First-principles data

1. In4Se3S (#186): r2SCAN+rVV10 formation energy -0.7 eV per atom
2. ZnTa2O6 (Pbcn): r2SCANh formation energy -2.8 eV per atom
3. strontium cerate (#62): r²SCAN formation energy -3.4 eV per atom [measured: formation enthalpy -1687 kJ/mol (298.15 K, solution calorimetry in HCl + KI)]
4. Sc4CoGe8 (#25): r²SCAN formation energy -0.5 eV per atom
5. Co5Al4Si (#123): r²SCAN formation energy -0.5 eV per atom
6. Y4Ti3SnO14 (R-3m): r²SCAN formation energy -3.4 eV per atom
7. RbPO3 (P21/c): r²SCAN formation energy -2.4 eV per atom [measured: formation enthalpy -1237 kJ/mol (298.15 K, National Bureau of Standards evaluation of decomposition pressures)]
8. Mg2Pd5Al (Pbam): r²SCAN formation energy -0.8 eV per atom
9. BiSb3Te3 (#160): r2SCAN+rVV10 formation energy -0.1 eV per atom
10. CsHgBr3 (#152): r2SCAN+rVV10 formation energy -1.2 eV per atom
11. L12 Ni3Ge: PBEsol formation energy -0.3 eV per atom [measured: formation enthalpy -117 kJ/mol, or -0.303 eV/atom]
12. LiAcBi (P4/nmm): r2SCAN+rVV10 formation energy -0.9 eV per atom